| formula | symmetry | case | functional | remark | result | expt. |
|---|---|---|---|---|---|---|
| LaGdO3 | P3m1 | - | r2SCAN meta-GGA | - | magnetic moment 1.40 μ_B/atom | - |
| ordered Ge0.875Sn0.125 | Pmn2_1 | - | r2SCAN meta-GGA | - | formation energy 0.06 eV atom⁻¹ | - |
| MgZnO2 | Pm | +1% biaxial strain in the (010) plane | PET-OMat-S (machine-learned potential) | - | volume 12.4 Å³/atom | - |
| LiNbO3 | C2/m | - | SevenNet-l3i5 (machine-learned potential) | - | volume 12.9 Å³/atom | LiNbO3 (R3c): volume = 10.63 Å³/atom (293 K, diffraction) |
| TiTaO4 | Pmn21 | -1% biaxial strain in the (100) plane | LAK | - | magnetic moment 0.09 μ_B/atom | - |
| AgCo2Sn | F-43m | - | RPBE | - | formation energy 0.36 eV atom⁻¹ | - |
| PbHgSSe | R3m | at a pressure of 2 GPa | DFT-LDA | - | volume 29.4 Å³/atom | - |
| Au2AgSn | P-6m2 | -1% equibiaxial strain in (0001) | DFT-LDA | - | density of states within about 0.2 eV of the Fermi energy 0.454 states/eV per atom; strain-induced change in total energy 0.702 meV/atom; average in-plane stress (tensile positive) -0.396 GPa | - |
| ordered Sn0.5Ge0.25Si0.25O2 | P2/m | -3% equibiaxial strain in (001) | r²SCAN+D3(BJ) | - | volume 9.9 Å³/atom | - |
| YbYH2O4 | Pm | - | DFT (PBEsol) | doubtful | harmonic average of the effective mass of holes over crystal directions 1.388 m₀ | - |
| Al4PAs3 | R3m | - | DFT (PBE) | - | harmonic average of the effective mass of holes over crystal directions 0.262 m₀; GH 41.55 GPa; VRH-averaged elastic modulus E 104.3 GPa; elastic stiffness constant C11 133.9 GPa; elastic stiffness constant C12 43.49 GPa | - |
| LaPd2Al3 | P6/mmm | - | DFT (PBE) | - | theoretical electronic band gap 0.00 eV | band gap = 0 eV (a metal, no gap) |
| NaCl-type InTe | - | -3.6% equibiaxial strain in (001) | DFT (PBEsol) | doubtful | Fermi-surface average of vF 11.29 10⁵ m/s | - |
| Au2Cu2In3Sn | Pmm2 | under biaxial strain of +1% in the (001) plane, other dimensions fixed | DFT (PBE) | - | density of states within about 0.2 eV of the Fermi energy 0.342 states/eV per atom; strain-induced change in total energy 1.731 meV/atom; average in-plane stress (tensile positive) 1.345 GPa | - |
| IrCoSi4 | P4/mmm | - | r²SCAN+rVV10 | - | density of states within about 0.2 eV of the Fermi energy 0.286 states/eV per atom | - |
| Pt5Ni3 | Cmm2 | +2% biaxial strain in the (100) plane | DFT (PBE) | - | unit-cell parameter a 5.368 Å; cell parameter along the b axis 7.773 Å; lattice parameter c 5.534 Å; theoretical density 16.56 g/cc; nearest-neighbor distance averaged over all atoms 2.662 Å; minimum first-shell coordination distance d_min of Ni 2.622 Å | - |
| Mn6Cu2CO | P4/mmm | - | MACE-MPA-0 (machine-learned potential) | - | volume 13.6 Å³/atom | - |
| Fe2OS | R-3m | constrained to the Co2OS lattice | SCAN | - | Fermi-surface average of vF 1.585 10⁵ m/s; max. atomic spin moment ms 3.289 μ_B | - |
| Sn4O5 | I4/m | - | DFT (PBE) | - | theoretical density 6.138 g/cc; nearest-neighbor distance averaged over all atoms 2.221 Å; unit-cell parameter a 8.063 Å; lattice parameter c 4.618 Å; average Sn-site bond length (6 nearest neighbors) 2.453 Å | - |
| SnSSe | P2/m | - | PBE+D3(BJ) | - | volume 24.1 Å³/atom | - |
| AlTaS4 | Cmmm | uniaxial strain ε = -1% along [100] | DFT (PBEsol) | - | volume 19.3 Å³/atom | - |
| CdS | P63mc | at 1.5 GPa | DFT (PBE) | without LO-TO splitting | ω_max(Γ) 292 cm⁻¹ | CdS (F-43m): highest zone-centre phonon = 246 cm⁻¹ (film, 4.1 nm, 100 K, in situ resonant Raman) |
| ordered Sn0.5Si0.5O2 | C2 | - | DFT (PBE) | - | conduction-band effective mass 0.66 m₀ | - |
| La4Y2O9 | C2/m | - | DFT (PBE) | - | volume 15.8 Å³/atom | - |